Calculated properties

When ZnS2 (space group Pa-3) is calculated with HSE06 hybrid DFT, the calculated least direct gap is 2.97 eV. We ran SCAN on CdSiO3 (space group P21/c) and found that its lattice constant a is 6.963 Å, its lattice constant b is 7.266 Å, its lattice constant c is 15.050 Å and its cell angle β is 94.86 degrees. Measurements on it find a = 6.946, b = 7.256, c = 15.07 Å (on the paper's own axes). We ran r2SCAN, corrected for spin-orbit coupling on K3Ta2AsS11 (space group Cc) and found that its calculated least direct gap is 2.19 eV. As measured, it has an optical gap of 2.21 eV (powder, electronic absorption spectroscopy). When Li2Pt3B (space group P4332) is calculated with r2SCANh, the lattice constant a is 6.774 Å. Experiment gives Li2Pt3B (P4332) a = 6.755 Å (diffraction). When BaNd2CuO5 (space group P4/mbm) is calculated with PBE0, the energy of formation is -2.7 eV/atom. When Zn3In2S6 (space group P3m1) is calculated with BLYP, the volume is 24 Å³/atom. Experiment gives it a volume of 22.29 Å³/atom (diffraction). When CdSb (space group Pbca) is calculated with optB88-vdW, the elastic constant C33 is 65.4 GPa, the elastic constant C44 is 12.3 GPa and the elastic constant C66 is 18.7 GPa. When α-GeTe (space group R3m) is calculated with LAK, the energy of formation is 0.0 eV/atom. As measured, it has a formation enthalpy of -49.5 kJ/mol, or -0.2565 eV/atom (powder, 298 K). When Na2Ti2As2O (space group I4/mmm) is calculated with HSEsol (remark: in its own antiferromagnetic order), the net moment is 0.0 μB/atom. When β-RuP4 (space group P-1) (on the r2SCAN structure) is calculated with DD-r2SCANH with spin-orbit coupling, the calculated band gap is 1.7 eV. In experiments on it, the band gap is 0.64 eV (h, triclinic, powder, 400 to 550 K, thermal gap, twice the resistivity activation energy, resistivity vs temperature). We ran revPBE on Ba4Ru3O10 (space group Cmce) and found that its elastic constant C33 is 117 GPa, its elastic constant C44 is 44.2 GPa and its elastic constant C66 is 32.3 GPa. When AuTeI (space group P21/c) is calculated with r2SCAN-L, the volume is 35 Å³/atom. Measurements on it find a volume of 32.36 Å³/atom (diffraction). We ran vdW-DF-cx on Heusler Pd2TiIn and found that its lattice constant a is 6.370 Å. In experiments on Pd2TiIn (Fm-3m), a = 6.365 Å. When BaSrTi2O6 (space group Fm-3m) is calculated with RPBE, the lattice constant a is 8.030 Å. We ran revPBE+D3 on SiP2O7 (space group Pa-3) (remark: without LO-TO splitting) and found that its top optical phonon is 1317 cm-1. Experimentally, it has a highest zone-centre phonon of 1234 cm⁻¹ (cubic, polycrystal, Ag mode, Raman spectroscopy). We ran MS2 on wurtzite-derived ZnSiN2 and found that its energy of formation is -0.8 eV/atom.